Simulation summary

Formula; Symmetry; System; Functional; Remark; Result; observed
intermetallic Ta₄Nb₅; P3̄m1, no. 164; -; rSCAN; -; density of electronic states g(E) within roughly 0.2 eV on either side of the Fermi level 1.359 states/eV per atom; -
Fe5Si; Cmmm; -; r2SCAN; -; mean atomic volume 11.6 Å³ per atom; -
rubidium copper selenide RbCuSe; P6₃/mmc, no. 194; -; PBEsol; -; formation energy per atom -0.64 eV atom⁻¹; -
magnesium sodium tin sulfide MgNa₂SnS₄; I4̄, no. 82; -; PBEsol; doubtful: it relaxed to a cell whose proportions differ from the given one's by over 8%; formation energy per atom -0.99 eV atom⁻¹; -
intermetallic Ag₄Zn₂InGa; Cmmm, no. 65; +1.5% uniaxial strain along [001]; HSE06; -; calculated Eg 0.00 eV; -
K2ThSnSe3S; Pm; -; PBEsol; -; mean atomic volume 29.6 Å³ per atom; -
Zn2SnSiSbAs3; P1; -; SevenNet-l3i5 (machine-learned potential); -; lowest optical phonon frequency at Γ (imaginary shown as negative) 54.89 1/cm; -
barium gallium antimonide BaGa₂Sb; P4mm, no. 99; -; HISS; -; bulk modulus 34 GPa; -
AuBa₂O₂F; R3̄m, no. 166; -; r2SCAN; doubtful; orientationally averaged effective hole mass (harmonic average) 4.090 m0; -
FeSr₂O₂F₂; I4/mmm, no. 139; -2.4% uniaxial strain along [110]; PBEsol; -; lowest optical phonon frequency at Γ (imaginary shown as negative) 120.2 1/cm; -
lutetium niobium nitride Lu₃NbN₄; Cmmm, no. 65; -; HSE06; -; formation energy per atom -1.66 eV atom⁻¹; -
intermetallic Cu₃AgIn; Cm, no. 8; at 5 GPa; r2SCAN; -; mean atomic volume 14.0 Å³ per atom; -
Cu₂MgSiSeTe₃; Cm, no. 8; -; MACE-MPA-0 (machine-learned potential); -; lowest optical phonon frequency at Γ (imaginary shown as negative) 51.48 1/cm; -
Ga₂In₂Se₃Te; Cm, no. 8; +1% biaxial strain in the (100) plane; r²SCAN+D3(BJ); without LO-TO splitting; ω_max(Γ) 280 1/cm; -
gallium aluminum arsenide Ga₂Al₅As₇; R3m, no. 160; -; PBEsol; -; mean atomic volume 22.8 Å³ per atom; -
Na2AgAsO4; I-4; -; MACE-MPA-0 (machine-learned potential); -; formation energy per atom -1.44 eV atom⁻¹; -
PbO; Pnma; -; HSE06; -; calculated Eg^dir 2.799 eV; PbO (P4/nmm): smallest direct gap = 2.84 eV (300 K, optical absorption)
intermetallic TiV₂Au; F4̄3m, no. 216; -; SevenNet-0 (machine-learned potential); -; formation energy per atom -0.12 eV atom⁻¹; -
Zn₄SSeTe₂; P3m1, no. 156; -; PBEsol; -; electron band mass 0.10 m0; -
pyrochlore Lu2V2O7; Fd-3m; +2.4% uniaxial strain along [110]; r2SCAN; -; "density 7.653 g/cm^3; avg. NN distance rNN 1.984 angstrom; min. V–1NN distance 1.903 angstrom; longest V–neighbour distance in the first coordination sphere 1.969 angstrom; mean strain normal to the load axis -0.731 %"; -
ramsdellite TiO2; Pnma; -; HISS; without LO-TO splitting; ω_max(Γ) 898 1/cm; TiO2 (rutile, P42/mnm): highest zone-centre phonon = 24.78 THz (B2g mode, Raman scattering)
InCdPSe; R3m, no. 160; -3% uniaxial strain along [0001]; PET-OMAD-S (machine-learned potential); -; mean atomic volume 26.3 Å³ per atom; -
AlRuBiLaO₆; R3, no. 146; -; WC; -; "density of electronic states g(E) within roughly 0.2 eV on either side of the Fermi level 0.466 states/eV per atom; DOS spin polarization near EF -78.44 %; largest on-site spin moment 0.616 μ_B"; -
sodium lithium cadmium oxide NaLiCdO₂; P3m1, no. 156; -; optB86b-vdW; -; calculated Eg^dir 1.006 eV; -